{"formula": "CuSbS2", "sg": "C2/c", "xc": "GGA-PBEsol", "volume [Å³ per atom]": 20.2, "measured": "CuSbS2 (Pnma): volume 20.69 Å³/atom (diffraction)"}
{"formula": "TaW4Mo", "sg": "P21/m", "xc": "EAM (force field)", "volume [Å³ per atom]": 16.1}
{"formula": "ZrTiVN4", "sg": "#36", "xc": "GGA-PBEsol", "volume [Å³ per atom]": 9.8}
{"formula": "Ge3As2P", "sg": "#12", "xc": "rev-vdW-DF2", "volume [Å³ per atom]": 22.6}
{"formula": "Cs2CuNbS4", "sg": "#70", "xc": "GGA-PBEsol", "volume [Å³ per atom]": 29.8}
{"formula": "TiCu3Ni2", "sg": "#160", "xc": "OFR2", "volume [Å³ per atom]": 11.9}
{"formula": "SnS2", "sg": "#166", "xc": "rVV10", "volume [Å³ per atom]": 23.6}
{"formula": "NaSi3Ge3", "sg": "#36", "xc": "GGA-PBEsol", "volume [Å³ per atom]": 20.2}